Benchmark for Fe2(C2O4)(HPO4)2·4H2O (P21/c)

Volume. Calculations give 9.7 Å³/atom with r2SCAN+U and 9.35 Å³/atom with r2SCAN+U+rVV10. Experiment gives 9.59 Å³/atom (120 K, diffraction).